Computed values

Calculations on TaNbO₄ (space group No. 109) with PET-OMat-S (machine-learned potential) yield a lowest Γ-point phonon frequency excluding acoustic modes (imaginary reported as negative) of 77.44 1/cm.
Calculations on MgZnAl4S8 (space group F-43m) (on the lattice of MgZnAl4Se8) with DFT (PBEsol) yield an average nearest-neighbor distance of 2.519 Å and an average distance from the S site to its 4 nearest neighbors of 2.535 Å.
With DFT (PBEsol), we obtain for a nanosheet of ZrTi₃Te₄P₂ (+1.5% biaxial strain in its plane) an average nearest-neighbor distance of 2.609 Å, a geometric thickness (center to center of the outermost atoms) of 6.339 Å, a shortest bond length from Ti to its first coordination sphere of 2.455 Å and a maximum first-shell Ti–neighbour separation r_max of 2.813 Å.
With DFT (LDA), we obtain for orthorhombic zinc monoantimonide (space group No. 61) (at 2 GPa) a mean atomic volume of 22.3 A^3/atom. In the lab, ZnSb (Pbca) at ambient pressure shows a volume of 24.41 Å³/atom (diffraction).
With DFT (PBE), we obtain for SnSi₄C₅ (space group No. 119) an average electron effective mass of 0.30 m0.
Calculations on SiGe (space group Cc) (-2% biaxial strain in the (010) plane) with HSE06@PBE yield a theoretical VBM–CBM gap of 0.74 eV. As measured, Si0.5Ge0.5 (alloy, amorphous) has an optical gap of 1.43 eV (film, hydrogenated a-Si,Ge:H, about 50 at.% Ge, magnetron sputtered, Tauc plot).
With DFT (LDA), we obtain for Zn₂Br₃I (space group No. 187) a mean atomic volume of 28.4 A^3/atom.
Calculations on bismuth antimonate (BiSbO₄) (space group No. 14) with PBE+D3(BJ) (remark: doubtful: it includes the strain energy of another functional's geometry) yield a formation energy of -1.35 eV/atom.
Calculations on Li₈SrMgB₄O₁₂ (space group No. 10) with DFT (PBEsol) yield a theoretical smallest direct gap of 4.501 eV.
With DFT (r2SCAN), we obtain for ScAlNb2O8 (space group C222) (+1.2% biaxial strain in the (010) plane) a maximum first-shell Sc–neighbour separation r_max of 2.105 Å and a strain perpendicular to the (010) plane of -1.573 %.
With PET-MAD-S 1.6 (machine-learned potential), we obtain for Ba₂HfZrS₆ (space group No. 164) a formation energy of -2.12 eV/atom.
Calculations on 2H delafossite silver indium oxide with DFT (PBE) yield a mean atomic volume of 15.4 A^3/atom. As measured, AgInO2 (R-3m) has a volume of 14.63 Å³/atom (diffraction).